Computed values

compound	symmetry	system	method	remark	result	observed
HgLi4S3	C2/m, monoclinic	-	HSE06	-	computed smallest valence-to-conduction band separation at the same k-point 4.02 eV	-
WOsLiO6	R3, rhombohedral	-	r2SCAN+rVV10	-	computed smallest valence-to-conduction band separation at the same k-point 0.51 eV	-
MgNa2Si	P6_3/mmc, hexagonal	-	GGA-PBE	-	computed smallest valence-to-conduction band separation at the same k-point 0.09 eV	-
PdLi2F6	C2/m, monoclinic	-	r2SCAN+rVV10	-	computed smallest valence-to-conduction band separation at the same k-point 2.68 eV	-
RaCuMn2O6	Cm	-	r²SCAN	-	computed smallest valence-to-conduction band separation at the same k-point 1.27 eV	-
Al2BiAsO6	P-1, triclinic	-	r2SCAN+rVV10	-	computed smallest valence-to-conduction band separation at the same k-point 3.65 eV	-
Ti2GaNaO6	Pmm2, orthorhombic	-	r²SCAN	-	computed smallest valence-to-conduction band separation at the same k-point 3.24 eV	-
pyrite-type PtP2	Pa-3	-	HSE06	-	computed smallest valence-to-conduction band separation at the same k-point 2.12 eV	-
CuNa4F6	P-1, triclinic	-	r²SCAN	-	computed smallest valence-to-conduction band separation at the same k-point 1.71 eV	-
BeGeN2	Pmc2_1, orthorhombic	-	HSE06	-	computed smallest valence-to-conduction band separation at the same k-point 4.81 eV	band gap = 4.9 eV (powder, diffuse reflectance)
Pt3Ca2O8	R-3m, rhombohedral	-	HSE06	-	computed smallest valence-to-conduction band separation at the same k-point 3.09 eV	-
CdBaLi2As2	P2/m, monoclinic	-	HSE06	-	computed smallest valence-to-conduction band separation at the same k-point 1.10 eV	-
Mn3K2S4	C2/m, monoclinic	-	r²SCAN	-	computed smallest valence-to-conduction band separation at the same k-point 1.92 eV	-
MgLiBN2	I-4m2, tetragonal	-	r²SCAN	-	computed smallest valence-to-conduction band separation at the same k-point 3.90 eV	-
AlO(OH)	Pmn21	-	HSE06	-	computed smallest valence-to-conduction band separation at the same k-point 7.88 eV; volumetric mass density 3.53 g/cm3; energy relative to competing phases 38 meV/atom	density = 3.533 g/cm³ (δ)
AgOCN (silver cyanate)	P2_1/m, monoclinic	-	HSE06	-	computed smallest valence-to-conduction band separation at the same k-point 4.63 eV	-
Al4CO4	Cc	-	HSE06	-	computed smallest valence-to-conduction band separation at the same k-point 5.07 eV	-
NaSe (sodium diselenide)	P6_3/mmc, hexagonal	-	HSE06	-	computed smallest valence-to-conduction band separation at the same k-point 1.48 eV; volumetric mass density 3.30 g/cm3; energy relative to competing phases -19 meV/atom	density = 3.35 g/cm³ (Li2O2 type)
Er2Mg3Sb4	P-3m1	-	HSE06	4f levels left out	computed smallest valence-to-conduction band separation at the same k-point 0.49 eV	-
Tl2TeS2	Cmc2_1, orthorhombic	-	HSEsol	-	computed smallest valence-to-conduction band separation at the same k-point 0.94 eV; computed energy gap including spin-orbit interaction 0.60 eV; volumetric mass density 7.13 g/cm3; energy relative to competing phases 18 meV/atom	-
MgTiF6	R-3	no spin	r²SCAN	-	computed smallest valence-to-conduction band separation at the same k-point 5.35 eV	-
HfCu2Tl2O4	C2/m, monoclinic	-	r2SCAN+rVV10	-	computed smallest valence-to-conduction band separation at the same k-point 0.29 eV	-
TiTlCsO3	P4/nmm, tetragonal	-	HSEsol	-	computed smallest valence-to-conduction band separation at the same k-point 3.30 eV; volumetric mass density 6.68 g/cm3; energy relative to competing phases 55 meV/atom	-
NiPbCs2Cl6	Fm-3m, cubic	-	r2SCAN+rVV10	-	computed smallest valence-to-conduction band separation at the same k-point 2.06 eV	-